First-principles data

compound & symmetry & case & measured & method & remark & top zone-centre optical mode [cm⁻¹] \\
\hline
dhcp cobalt & - & - & - & MACE-MPA-0 (machine-learned potential) & without LO-TO splitting & 240 \\
CsCl-type TiZn & - & - & - & CHGNet 0.3.0 (machine-learned potential) & without LO-TO splitting & 170 \\
In$_3$GaSe$_2$S$_2$ & P3m1, No. 156 & - & - & PET-MAD-S 1.6+D3(BJ) (machine-learned potential) & without LO-TO splitting & 296 \\
fluorite cadmium(II) fluoride & Fm$\bar{3}$m, No. 225 & - & highest zone-centre phonon = 315 cm⁻¹ (300 K, Raman scattering) & revPBE & without LO-TO splitting & 273 \\
YScIn2N4 & P2/m & - & - & PET-OMat-S (machine-learned potential) & without LO-TO splitting & 573 \\
YScAlN3 & P3m1 & - & - & PBEsol & without LO-TO splitting & 659 \\
Janus SnSSe & - & - & - & optB88-vdW & without LO-TO splitting & 287 \\
Al$_3$PAsSb & P3m1, No. 156 & +1.5% shear strain between [0001] and [11-20] & - & r2SCAN & without LO-TO splitting & 433 \\
Ge$_2$HfSnO$_6$ & P4/mmm, No. 123 & - & - & r²SCAN+rVV10 & without LO-TO splitting & 832 \\
orthorhombic In₄TeSeS₂ & Fmm2 & - & - & SevenNet-0 (machine-learned potential) & without LO-TO splitting & 287 \\
LuH$_2$Cl & P6/mmm, No. 191 & - & - & PBE & without LO-TO splitting & 1381 \\
ZrSi$_2$GeO$_8$ & P$\bar{1}$, No. 2 & - & - & rigid-ion Morse (force field) & without LO-TO splitting & 998 \\
2H-aluminum nitride & - & - & AlN (F-43m): highest zone-centre phonon = 646 cm⁻¹ (film, infrared spectroscopic ellipsometry) & SevenNet-l3i5 (machine-learned potential) & without LO-TO splitting & 729 \\
BaPbSn$_2$O$_6$ & P4/mmm, No. 123 & - & - & PBEsol & without LO-TO splitting & 716 \\
GeSi$_3$ & R3m, No. 160 & +1.5% biaxial strain in the (0001) plane & Si0.75Ge0.25 (diamond-type random alloy, Fd-3m): highest zone-centre phonon = 502 cm⁻¹ (film, 300 K, Raman scattering) & GFN1-xTB (tight binding) & without LO-TO splitting & 418 \\
In$_2$GaAlSb$_4$ & P3m1, No. 156 & -1.2% biaxial strain in the (0001) plane & - & PET-MAD-S 1.6 (machine-learned potential) & without LO-TO splitting & 316 \\